DFT results

Q: What does PBE+D3(BJ) give for the Ag-Cu-Sn compound Ag3Cu9Sn4 [Pm] (remark: doubtful)?
A: The mean density of states in a window of roughly ±0.4 eV centred on E_F is 0.254 states/eV per atom.

Task: estimate the PBE result for La4N2Se3 [Pnnm] (on the lattice of La4N2S3).
Answer: electron effective mass 0.90 m₀

In experiments on unstrained CdGa2Te4 (I-4), the volume is 31.32 Å³/atom (diffraction).
Task: estimate the CHGNet 0.3.0 (machine-learned potential) result for defect chalcopyrite CdGa2Te4 [I-4] (+2.4% biaxial strain in the (001) plane).
Answer: mean atomic volume 34.4 Å³/atom

Q: What does PBE+D3(BJ) give for ScGaSe2Te [R3m]?
A: The mean atomic volume is 24.2 Å³/atom.

Measurements on WSe2 (1H monolayer, P63/mmc) find a hole mass of 0.4 m_e (monolayer, doped, scanning SET compressibility).
Q: What does PBE+D3(BJ) give for 2H-WSe2 (-0.5% biaxial strain in the (0001) plane)?
A: The harmonic mean of the directional hole effective masses is 0.854 m₀, the E_strain is 0.775 meV/atom and the mean in-plane stress (negative in compression) is -1.189 GPa.

Q: What does r2SCAN+D3(BJ) give for Zn4SiGe3N8 [P1]?
A: The harmonic mean of the directional hole effective masses is 1.243 m₀.

Task: estimate the PET-OMat-S (machine-learned potential) result for Sr2AlTaO6 (strontium aluminum tantalum oxide) [C2/m].
Answer: mean atomic volume 12.1 Å³/atom

Experiment gives Mg0.5Zn0.5O (alloy, P63mc) a band gap of 4.5 eV (film).
Task: estimate the PBE result for ordered Mg0.5Zn0.5O [Cm] (-1% uniaxial strain along [100]).
Answer: computed band gap 1.95 eV